DFT results

compound; space group; case; method; result; measured
cubic Pd2P; Fm-3m, No. 225; -; PBEsol; "DOS near E_F (about ±0.2 eV) 0.683 states/eV per atom; mean magnitude of the group velocity on the Fermi surface 5.666 10⁵ m/s; G_VRH 41.09 GPa; polycrystalline Young's modulus (Hill) 114.7 GPa; stiffness matrix element C11 231.4 GPa; stiffness matrix element C12 158.2 GPa"; -
tetragonal Na2BeGeSe4; I-4, No. 82; -; PET-MAD-S 1.6 (machine-learned potential); cell volume per atom 24.2 A^3/atom; -
rhombohedral YCrF6; R-3, No. 148; -; PET-OMat-S (machine-learned potential); lowest zone-center optical phonon frequency (negative if imaginary) 22.54 cm-1; -
Al4PAs3; Pmm2; -4.5% uniaxial strain along [001], other dimensions held; PBEsol; "elastic strain energy 16.29 meV/atom; longitudinal stress in uniaxial tension (+) or compression (−) -5.178 GPa"; -
trigonal CsNa2I3; P-3m1, No. 164; -; LDA; bulk elastic modulus 20 GPa; -
TiO; P-62m; +1.5% biaxial strain in the (0001) plane; MN15-L; DOS near E_F (about ±0.2 eV) 0.099 states/eV per atom; -
gamma-copper monoiodide; -; under 0.5 GPa; r2SCAN+D3(BJ); cell volume per atom 26.4 A^3/atom; CuI (F-43m) at ambient pressure: volume 27.74 Å³/atom (diffraction)
CaZnGa2Si; Imm2; -; LDA; calculated electronic band gap 0.00 eV; -